Simulation summary

In5Al2NAs6 in Imm2 | PBE0 | computed smallest direct gap 1.001 eV
Mg8S3Se5 in #160 | r²SCAN | computed smallest direct gap 3.349 eV
Hf2SrBaO6 in #25 | r²SCAN | computed smallest direct gap 4.454 eV
rhombohedral SbI3 in R-3, +0.5% biaxial strain in the (0001) plane | PBE+D3(BJ) | computed smallest direct gap 2.007 eV [expt.: unstrained SbI3 (R-3): band gap 2.3 eV]
AgBi2S3Br in P21/m, +2.4% uniaxial strain along [100], other dimensions held | LDA | computed smallest direct gap 1.079 eV
rock-salt BaO in Fm-3m, at 2 GPa | GW (G0W0@PBE) | computed smallest direct gap 3.207 eV [expt.: BaO (NaCl type, Fm-3m) at ambient pressure: smallest direct gap 3.98 eV (single crystal, 2 K, direct gap at X point)]
SbTaCl8 in #65, at a pressure of 1.5 GPa | HSE06@PBE | computed smallest direct gap 2.135 eV
GaInP2 in #156 | HSE06@PBE | computed smallest direct gap 1.345 eV [expt.: GaInP2 (alloy, F-43m): band gap 1.9 eV (295 K)]
Y2GeSiO7 in #8 | GW (G0W0@PBE) | computed smallest direct gap 6.641 eV
Na3PS4 in #114, at a pressure of 6 GPa | HSE06@PBE | computed smallest direct gap 2.982 eV [expt.: Na3PS4 (P-421c) at ambient pressure: band gap 4.05 eV (powder, UV-vis diffuse reflectance)]
wurtzite GaP in #186 | HSE06 | computed smallest direct gap 1.986 eV [expt.: GaP (P63mc): band gap 2.19 eV (nanostructure, film, 10 K, photoluminescence excitation)]
2H-WSe2 | PBEsol | computed smallest direct gap 1.393 eV [expt.: smallest direct gap 1.69 eV (as the energy of the A exciton, extrapolated to 0 K, by reflectance contrast spectroscopy, on a flake 20 nm thick)]
ZrHfO4 in #7 | LDA | computed smallest direct gap 3.801 eV
wurtzite GaN, (0001) in-plane biaxial strain of +3%, no out-of-plane cell relaxation | HSE06@PBE | computed smallest direct gap 2.690 eV [expt.: unstrained GaN (P63mc): band gap 3.4 eV (bulk)]
β-InSe in P63/mmc, -3% biaxial strain in the (0001) plane | HSE06@PBE | computed smallest direct gap 1.546 eV [expt.: unstrained InSe (P63/mmc): band gap 1.27 eV (300 K, optical absorption)]
GaScO3 in #194 | PBEsol | computed smallest direct gap 3.020 eV